DFT results

HfTi2SiO8 [C2/m], -1% biaxial strain in the (001) plane by MACE-MPA-0 (machine-learned potential) => volume 10.3 Å³/atom
hexagonal GaPN$_2$ [P$\bar{6}$2m, No. 189] by r2SCAN+rVV10 => volume 11.8 Å³/atom
α-PbO [P4/nmm] by r2SCAN+rVV10 => volume 19.9 Å³/atom [lab value: volume 19.64 Å³/atom (2 K, diffraction)]
trigonal HgSiNP [P3m1, No. 156], -0.75% uniaxial strain parallel to [11$\bar{2}$0] by HSE06+D3(BJ) => theoretical bandgap 0.86 eV
NaCl-type RbBr by GW (G0W0 from PBE) => theoretical bandgap 6.69 eV [lab value: band gap 7.2 eV (rock salt, mostly low-temperature values)]
SnGe [I-4m2], +0.8% biaxial strain in the (001) plane by r2SCAN meta-GGA => volume 29.1 Å³/atom
monoclinic BiSbSTe$_2$ [Pm, No. 6], +0.75% (001) biaxial strain by PBEsol+D3 (remark: doubtful: the gap is so narrow that the bands may be crossed or inverted) => theoretical bandgap 0.14 eV
trigonal KAlMo$_2$O$_8$ [P$\bar{3}$m1, No. 164], +2.4% (0001) biaxial strain by DFT-LDA (remark: doubtful) => m$_e$* 3.89 m_e
trigonal S [P3$_1$21, No. 152] by PBE+D3(BJ) => m$_e$* 1.30 m_e
tetragonal NaCuF$_2$ [P4/mmm, No. 123] by SevenNet-l3i5 (machine-learned potential) => volume 12.1 Å³/atom
rhombohedral BiRu$_2$AsO$_6$ [R3, No. 146], (0001) biaxial strain, ε$_∥$ = +1%, ε$_⊥$ = 0 by MACE-MPA-0 (machine-learned potential) (remark: doubtful: it relaxed to a cell whose proportions differ from the given one's by over 8%) => energy relative to the unstrained structure 1.847 meV per atom, avg. in-plane stress (+ = tension) 2.287 GPa
α-Si$_3$N$_4$ by r2SCAN meta-GGA (remark: doubtful) => directionally averaged hole effective mass (harmonic mean) 1.388 m_e
trigonal HfMoN$_2$ [P$\bar{3}$m1, No. 164] by DFT (PBE) => enthalpy of formation -0.80 eV atom⁻¹
trigonal SbB$_5$N$_6$ [P3m1, No. 156] by DFT-LDA (remark: doubtful: it includes the strain energy of another functional's geometry) => enthalpy of formation -0.74 eV atom⁻¹
Ba2Na2CS [P-6m2] by DFT (PBEsol) => volume 24.6 Å³/atom
cubic TiO$_2$ [Fd$\bar{3}$m, No. 227], -2.4% uniaxial strain parallel to [001] by DFT (PBE) => theoretical smallest direct gap 3.202 eV [lab value: unstrained TiO2 (anatase, I41/amd): smallest direct gap 3.5 eV]
TiWC [P3m1] by DFT (PBEsol) => volume 12.3 Å³/atom
monoclinic ZrO$_2$ by DFT (PBEsol) => volume 11.6 Å³/atom [lab value: volume 11.73 Å³/atom (298 K, diffraction)]
trigonal GeReS$_2$Se$_2$ [P3m1, No. 156] by DFT-LDA => net magnetization 0.12 μ_B/atom
hexagonal TaN [P6$_3$/mmc, No. 194] by PBE+rVV10L (remark: doubtful: it includes the strain energy of another functional's geometry) => enthalpy of formation -1.04 eV atom⁻¹ [lab value: TaN (hexagonal): formation enthalpy -251 kJ/mol (298 K)]
rhombohedral Li$_6$TeO$_6$ [R$\bar{3}$, No. 148] by PET-OMAD-S (machine-learned potential) => volume 10.2 Å³/atom [lab value: volume 9.69 Å³/atom (diffraction)]
rhombohedral InBPSb [R3m, No. 160] by PBE+D3(BJ) (remark: without LO-TO splitting) => highest optical phonon frequency at Γ 690 cm⁻¹
L12 Cu$_3$Al by DFT (PBE) => D$_{calc}$ 7.188 g/cm3, average nearest-neighbour interatomic distance 2.610 Å, a-axis length 3.691 Å, mean bond length between the Al site and its 12 nearest neighbours 2.610 Å
monoclinic Li$_2$MnO$_3$ by PBE+U => theoretical bandgap 2.88 eV [lab value: band gap 2.17 eV (powder, diffuse reflectance)]